{"formula": "LiCd2GaTe4", "sg": "#121", "case": "external pressure of 6 GPa", "xc": "DFT-r2SCAN", "remark": "without LO-TO splitting", "highest-frequency Γ mode without LO–TO splitting [cm-1]": 410}
{"formula": "Ca2ZrFeO6", "sg": "Fm-3m", "case": "on the lattice of Ba2ZrFeO6", "xc": "DFT-r2SCAN", "remark": "without LO-TO splitting", "highest-frequency Γ mode without LO–TO splitting [cm-1]": 727}
{"formula": "ordered PbS0.5Se0.25Te0.25", "sg": "#119", "case": "external pressure of 0.5 GPa", "xc": "DFT-HSE06", "calculated band-gap energy [eV]": 0.52}
{"formula": "Ti3Bi", "sg": "#223", "xc": "PBEsol+DMFT", "long-time d-shell moment in the paramagnet (maximum over sites) [μ_B]": 0.373, "instantaneous d-shell moment (maximum over sites) [μ_B]": 1.718, "mass enhancement factor": 1.346}
{"formula": "Ba2GaNbO6", "sg": "#225", "xc": "DFT (LDA)", "remark": "doubtful", "hole effective mass m_h* harmonically averaged over directions [m₀]": 1.266}
{"formula": "Zr3MnO", "sg": "Pm-3m", "case": "-1% uniaxial strain along [110]", "xc": "DFT-HSE06", "remark": "without LO-TO splitting", "highest-frequency Γ mode without LO–TO splitting [cm-1]": 521}
{"formula": "VMo3", "sg": "P4/mmm", "xc": "DFT-r2SCAN", "basal-plane resistivity due to electron-phonon scattering at room temperature [μΩ·cm]": 4.632, "phonon-induced electrical resistivity in the c direction at room temperature [μΩ·cm]": 4.994, "electron-phonon coupling parameter": 0.246, "electronic mean free path ℓ at room temperature [nm]": 18.63}
{"formula": "AlInAsBi", "sg": "Pmm2", "case": "on the lattice of AlInSbBi", "xc": "DFT-PBEsol", "calculated band-gap energy [eV]": 0.00}
{"formula": "La4Au3Li", "sg": "#123", "xc": "vdW-DF3-opt1", "enthalpy of formation [eV atom⁻¹]": -0.56}
{"formula": "ordered Cs0.5Rb0.5HS", "sg": "#6", "xc": "DFT-PBEsol", "enthalpy of formation [eV atom⁻¹]": -0.80}
{"formula": "ordered Cs0.5RbK0.5S", "sg": "#115", "xc": "BLYP", "enthalpy of formation [eV atom⁻¹]": -1.12}
{"formula": "Fe3Ge", "sg": "Pm-3m", "case": "+1.6% biaxial strain in the (001) plane, other dimensions held", "xc": "mBEEF", "magnetization M [Bohr magnetons per atom]": 1.93, "lab value": "unstrained Fe3Ge (cubic L1_2 (ε1), Pm-3m): saturation moment per atom 1.65 μB (0 K)"}
{"formula": "Ga2B2P3Sb", "sg": "#160", "xc": "DFT-HSE06", "calculated band-gap energy [eV]": 1.24}
{"formula": "antifluorite Mg2Si", "case": "[111] axis strained uniaxially by +2%", "xc": "DFT-HSE06", "atomic volume [Å³/atom]": 21.4, "lab value": "unstrained Mg2Si (Fm-3m): volume 21.22 Å³/atom (diffraction)"}
{"formula": "Ba2Cd2Au4ZnAg", "sg": "#21", "xc": "vdW-DF-C09", "remark": "doubtful", "mixing energy relative to BaCdAu2Ag and BaCdAu2Zn in the I-4m2 structure [meV atom⁻¹]": -10.88}
{"formula": "Li2CdGeBr6", "sg": "#146", "case": "at the lattice parameters of Li2CdSnBr6", "xc": "DFT-PBEsol", "wavenumber of the lowest-lying optical phonon at the Brillouin zone centre (negative if imaginary) [cm-1]": 51.47, "mean clamped-ion dielectric constant": 4.840, "directionally averaged long-wavelength refractive index": 2.200, "birefringence n_∥ − n_⊥ relative to the optic axis": 0.029}